AM05+SOC run on CuSiO3 (copper metasilicate) [Pmma], (001) plane strained biaxially by -2.4% (remark: not the ground state) finished: largest local magnetic moment (spin contribution) = 0.623 μ_B, maximum absolute local orbital moment = 0.063 μ_B
DFT (r2SCAN) run on CsRb3Cu2Sn2 [Pm] finished: ΔEf = 0.0 eV atom⁻¹
DFT-PBEsol run on CuBGeS4 [I-4] finished: bulk modulus K = 68 GPa
LAK run on SrLaPSe [R3m] finished: calculated electronic band gap = 1.6 eV
DFT-PBEsol run on Cu3RuF7 [Cm] finished: net magnetic moment μ = 0.2 μ_B/atom
CHGNet 0.3.0 (machine-learned potential) run on PbMoF6 [R-3] finished: bulk modulus K = 12 GPa
DFT (r2SCAN) run on Zr3Ti3N [P1], at 3 GPa finished: unit-cell parameter a = 4.904 Å, cell length b = 5.194 Å, unit cell dimension c = 5.464 Å, crystallographic density Dx = 5.795 g/cm^3, nearest-neighbor distance averaged over all atoms = 2.140 Å, minimum distance from Zr to its nearest neighbors = 2.209 Å
DFT (r2SCAN) run on LiScPb2O6 [R3] (remark: doubtful) finished: hole effective mass (harmonic mean over directions) = 2.740 mₑ
TASK run on NiZrGeAs [P4/nmm], at 8 GPa (remark: doubtful: the run may have ended in a false, metastable or unconverged electronic or spin state) finished: net magnetic moment μ = 0.0 μ_B/atom
DFT-PBEsol run on CuAgC4N6 [Amm2], +2% equibiaxial strain in (001), other strain components zero finished: me* = 0.39 mₑ
PET-OMat-S+D3(BJ) (machine-learned potential) run on ordered K0.25Rb0.75LiTe [Pmm2] finished: cell volume per atom = 30 A^3/atom
SevenNet-l3i5 (machine-learned potential) run on Fe4CoGa5 [P4/mmm] finished: ΔEf = -0.2 eV atom⁻¹
hybrid DFT (HSE06) run on Nb11Mo [Immm], with the lattice vectors of V11Mo (remark: doubtful: it relaxed to a cell whose proportions differ from the given one's by over 8%) finished: calculated electronic band gap = 0.0 eV
DFT-PBEsol run on ZrFeCoSi [P4_222], with the lattice vectors of TiFeCoSi finished: nearest-neighbor distance averaged over all atoms = 2.384 Å, first-shell ⟨d⟩ at the Zr site = 2.607 Å
MS-B86bl run on TbPdC2 [Amm2], on the lattice of TbNiC2 finished: net magnetic moment μ = 1.5 μ_B/atom
DFT-PBEsol run on ordered Mg0.5Zn0.25Hg0.25Te [Aem2] finished: cell volume per atom = 32 A^3/atom
GAM run on BaCuSn2 [Cmcm] finished: ΔEf = -0.2 eV atom⁻¹
MACE-MPA-0 (machine-learned potential) run on Ir5NiSi6 [C2/m] finished: GH = 48.06 GPa, VRH-averaged elastic modulus E = 133.9 GPa, ν (Hill average) = 0.393, longitudinal wave velocity of the polycrystalline aggregate = 4.759 km s⁻¹, isotropic aggregate VS = 1.999 km s⁻¹, Debye temperature from elastic constants = 281.5 K
hybrid DFT (HSE06) run on K2AgBr7 [I4/mmm] finished: calculated electronic band gap = 1.3 eV
r2SCAN+rVV10+SOC run on Ta7Ni [Im-3m] finished: DOS within ~0.2 eV of EF = 1.020 states/eV per atom
r2SCAN+D3(BJ) run on C14H8Se2 [P2_1/c] finished: calculated electronic band gap = 2.5 eV
HSE12s run on PtAg2CuIn2 [P3m1] finished: calculated electronic band gap = 0.0 eV
v2-sregTM run on orthorhombic perovskite yttrium scandate, under uniaxial strain of +1.5% in the [100] direction finished: median optical excitation energy = 8.267 eV
HSE06@PBE run on defect chalcopyrite CdAl2Se4 [I-4], +0.8% biaxial strain in the (001) plane finished: calculated electronic band gap = 2.9 eV; vs measured: unstrained CdAl2Se4 (I-4): band gap 3.07 eV (single crystal, 85 K, transmittance and reflectance)